DFT results

CsSbSe2 in P21/c / RPBE / length of lattice vector a: 8.702 Å / b-axis lattice constant: 10.790 Å / lattice parameter c: 7.649 Å / beta: 102.62 °
bismuth thiophosphate in No. 73 / HSE06+D3 / average volume per atom: 22.7 Å³ per atom; vs experimental value: volume = 24.13 Å³/atom (diffraction)
2D layered perovskite cesium antimony iodide / PBE0 / theoretical direct gap Eg^dir: 2.65 eV
gray arsenic / PBE+D3 / bulk modulus K: 56 GPa; vs experimental value: bulk modulus = 63.1 GPa (298 K)